crystal, symmetry, method, remark, top optical phonon [cm-1], expt.
alpha-Mg2P2O7, P21/c, DFT (r2SCAN), without LO-TO splitting, 1243, -
BeBrCl, Cmmm, r2SCAN+rVV10, without LO-TO splitting, 604, -
RbAsF₆ (rubidium hexafluoroarsenate(V)), R3̄, DFT (r2SCAN), without LO-TO splitting, 663, -
TlLaO2, R-3m, DFT (r2SCAN), without LO-TO splitting, 415, -
BeBr₃Li, P4₂/mnm, r2SCAN+rVV10, without LO-TO splitting, 547, -
CsGaSe₃, P2₁/c, r2SCAN+rVV10, without LO-TO splitting, 276, -
TlPbI₃ (thallium lead triiodide), Cmcm, r2SCAN+rVV10, without LO-TO splitting, 110, -
B2 common salt, -, r2SCAN+rVV10, without LO-TO splitting, 109, "NaCl (Fm-3m): highest zone-centre phonon = 164 cm⁻¹ (film, far-infrared transmission)"
Ba₃Cl₂O₅W, Imm2, r2SCAN+rVV10, without LO-TO splitting, 791, -
Ba₂GeP₂, P2₁/c, r2SCAN+rVV10, without LO-TO splitting, 368, -
FLuO₃Se, P2₁/m, hybrid DFT (HSE06), without LO-TO splitting, 897, -
Au3NbSe4, P-43m, r2SCAN+rVV10, without LO-TO splitting, 264, -
Li₂O₆TeTi, Pnn2, hybrid DFT (HSE06), without LO-TO splitting, 831, -
BCaNaO₃, P6̄2m, DFT (r2SCAN), without LO-TO splitting, 1333, -
Li₂SO₄ (dilithium sulfate), I4/m, r2SCAN+rVV10, without LO-TO splitting, 1197, Li2SO4 (P21/c): highest zone-centre phonon = 1194 cm⁻¹ (Raman)
Al₂BaTe₄, P4/nbm, r2SCAN+rVV10, without LO-TO splitting, 365, -